Calculated properties

KNaZnS2 (C2/c) by HSE => volume 24.9 Å³/atom
Heusler ScPd2Sn by SevenNet-l3i5 (machine-learned potential) => volume 17.9 Å³/atom; vs experimental value: volume = 17.19 Å³/atom (diffraction)
ordered Cd0.4Hg0.4Zn0.2Se (Cm, #8), (001) plane strained biaxially by -1.5% by Stillinger-Weber (force field) => volume 26.4 Å³/atom
Bi1 Ge1 K1 (R3m, #160) by SG4 => volume 33.4 Å³/atom
L12 Au3Cu by HSE => volume 16.3 Å³/atom; vs experimental value: volume = 15.76 Å³/atom (diffraction)
Ag1 Ta8 (I4/mmm, #139) by r2SCAN+D3(BJ)-ATM+SOC => volume 17.8 Å³/atom
Ta2GaC MAX phase (P63/mmc, #194) by r²SCAN => volume 14.2 Å³/atom
In1 Sr4 Zn1 (P4/mmm, #123) by r2SCAN+SOC => volume 39.1 Å³/atom
La2PSb (R-3m) by rev-vdW-DF2 => volume 31.1 Å³/atom
Rb2AuI (Fm-3m) by SCAN+rVV10 => volume 37.7 Å³/atom
Ge1 Si4 Sn1 (I-4m2, #119), (001) plane strained biaxially by -1.5% by DFT-LDA => volume 21.7 Å³/atom
Mg5 N2 Sb2 Sr1 (I4/mmm, #139) by r²SCAN => volume 18.3 Å³/atom